Computed values

According to r2SCAN, Hf4N3 [#12] has a volume of 13.2 Å³/atom.
According to PET-OMAD-S (machine-learned potential), Cu3AgZn2Si2Se8 [C2] has a volume of 21.4 Å³/atom.
At the HSE06+D3 level, C4Cl4S3 [#2] shows a length of lattice vector a of 7.874 Å, a unit-cell parameter b of 8.061 Å, a c of 8.760 Å, a volumetric mass density of 1.908 g cm⁻³, a mean distance to the closest neighbouring atom of 1.645 Å and a smallest first-neighbour distance of chlorine of 1.682 Å.
According to PBEsol, Cs2AgBiBr6 [Fm-3m] (+2.4% biaxial strain in the (001) plane, other dimensions held) has a harmonic mean of the directional hole effective masses of 0.351 m_0, a strain energy per atom of 6.717 meV per atom and a ⟨σ_∥⟩ (tension positive) of 1.213 GPa.
At the LAK level, La3IrNi2Pb3 [P-62m] (-2.25% biaxial strain in the (0001) plane) shows a density of electronic states g(E) within roughly 0.2 eV on either side of the Fermi level of 0.452 states/eV per atom.
At the PBEsol level, Ag2Hg7 [#162] shows a density of electronic states g(E) within roughly 0.2 eV on either side of the Fermi level of 0.302 states/eV per atom, a second-order elastic constant C11 of 118.0 GPa, a second-order elastic constant C12 of 125.9 GPa, a second-order elastic constant C13 of 109.2 GPa, a second-order elastic constant C33 of 110.4 GPa and a second-order elastic constant C44 of -12.87 GPa.
According to PBEsol, GaIr3Mg2 [#166] (remark: without LO-TO splitting) has a highest Γ-point phonon frequency of 327 cm⁻¹.
Experiment gives GaTaO4 (P2/c) a band gap of 4.61 eV (powder, diffuse reflectance). According to GW (G0W0@r²SCAN), gallium tantalate [#30] has a calculated energy band gap of 5.25 eV.
At the r2SCAN level, Ga5NiMg [#123] shows a volume of 16.2 Å³/atom.
At the EV93 level, Zr4HfN5 [#139] (under biaxial strain of -2.4% in the (001) plane) shows a density of electronic states g(E) within roughly 0.2 eV on either side of the Fermi level of 0.306 states/eV per atom.
When Pt3Hf2 (Cmcm) is measured, a = 14.653, b = 4.874, c = 4.867 Å (295 K, neutron powder diffraction, on the paper's own axes). At the r2SCAN level, Pt3Hf2 [#63] shows a volumetric mass density of 17.86 g cm⁻³, a mean distance to the closest neighbouring atom of 2.750 Å, a length of lattice vector a of 14.67 Å, a unit-cell parameter b of 4.903 Å, a c of 4.871 Å and a ⟨d_NN⟩ (Hf site, 12-fold coordination) of 2.965 Å.
According to r²SCAN+rVV10, Ta2MoSe4Te2 [P3m1] (+3% biaxial strain in the (0001) plane) has a length of lattice vector a of 3.578 Å, a c of 20.50 Å, a volumetric mass density of 7.517 g cm⁻³, a mean distance to the closest neighbouring atom of 2.661 Å, a smallest first-neighbour distance of tellurium of 2.728 Å and a distance from tellurium to the furthest atom in its first coordination sphere of 2.729 Å.
According to r2SCAN, SnNi2PtSc4 [#166] (at the lattice parameters of Sc4PtNi2Ga) has a mean distance to the closest neighbouring atom of 2.723 Å and a ⟨d_NN⟩ (Sn site, 14-fold coordination) of 2.980 Å.
According to HSE06, Ca2CdPBi [Cmc21] (-2.25% uniaxial strain along [100], other dimensions held) has a calculated minimum direct energy gap of 0.708 eV, a strain energy per atom of 4.782 meV per atom and a uniaxial tensile stress (negative in compression) of -2.380 GPa.
According to WC, a sheet of As5P (remark: doubtful: it includes the strain energy of another functional's geometry) has a formation energy of 0.13 eV per atom.
At the SCAN0 level, C2HCl5 [#62] (+2.4% axial strain along [001] at fixed cross-section) shows a calculated energy band gap of 7.22 eV.